At the a hybrid's calculation of manganese's light (HSE06 ΔSCF on r²SCAN+U's structure, scaled to measurement) level, trigonal ordered Mg$_{0.25}$Cd$_{0.75}$Cl$_{2}$ in P-3m1, no. 164 shows an energy of Mn²⁺'s emission of 1.89 eV.
At the a hybrid's calculation of manganese's light (HSE06 ΔSCF on r²SCAN+U's structure, scaled to measurement) level, ilmenite-type zinc metagermanate in R-3, no. 148 shows an energy of Mn²⁺'s emission of 1.92 eV.
At the a hybrid's calculation of manganese's light (HSE06 ΔSCF on r²SCAN+U's structure, scaled to measurement) level, Pb2CdCl2F4 in I4/mmm shows an energy of Mn²⁺'s emission of 2.34 eV.
At the a hybrid's calculation of manganese's light (HSE06 ΔSCF on r²SCAN+U's structure, scaled to measurement) level, cubic MgSc$_{2}$O$_{4}$ in Fd-3m, no. 227 shows an energy of Mn²⁺'s emission of 2.46 eV.
According to a hybrid's calculation of manganese's light (HSE06 ΔSCF on r²SCAN+U's structure, scaled to measurement), orthorhombic SrCdZnF$_{6}$ in Aea2, no. 41 (ion: Mn2+, site: Cd) has an energy of Mn²⁺'s emission of 2.35 eV.
At the a hybrid's calculation of manganese's light (HSE06 ΔSCF on r²SCAN+U's structure, scaled to measurement) level, tetragonal Mg$_{2}$ZnCl$_{6}$ in I-42d, no. 122 shows an energy of Mn²⁺'s emission of 2.30 eV.
According to a hybrid's calculation of manganese's light (HSE06 ΔSCF on r²SCAN+U's structure, scaled to measurement), orthorhombic K$_{2}$ZnSi$_{2}$O$_{6}$ in C222$_{1}$, no. 20 (ion: Mn2+) has an energy of Mn²⁺'s emission of 2.24 eV.
According to a hybrid's calculation of manganese's light (HSE06 ΔSCF on r²SCAN+U's structure, scaled to measurement), tetragonal Zn$_{2}$GeO$_{4}$ (zinc germanate) in I-42d, no. 122 has an energy of Mn²⁺'s emission of 2.36 eV.